DFT results

Q: What does DFT-r2SCAN give for orthorhombic AsP [Cmc2₁, orthorhombic]?
A: The theoretical smallest direct gap is 0.380 eV.
Experiment gives AsP (alloy, Cmce) a band gap of 0.23 eV (FTIR absorption).